DFT results

Compound & Space group & System & Functional & Result & measured \\
\hline
MgO & Fm$\bar{3}$m, cubic & (111)-plane biaxial strain: -1.2% & PBEsol & hole effective mass m$_h$* harmonically averaged over directions 0.848 m0; G$_{VRH}$ 132.3 GPa; polycrystalline Young's modulus (Hill) 315.4 GPa; E(ε) − E(0) 3.402 meV/atom; average in-plane stress (σ$_{xx}$ + σ$_{yy}$)/2 (tensile > 0) -4.911 GPa & MgO (Fm-3m): Young's modulus 310 GPa (at room temperature, on a single crystal); unstrained MgO (periclase, Fm-3m): shear modulus 130.3 GPa (298 K) \\
HgCd$_2$SSe$_2$ & I$\bar{4}$m2, tetragonal & - & r2SCAN & hole effective mass m$_h$* harmonically averaged over directions 0.159 m0 & - \\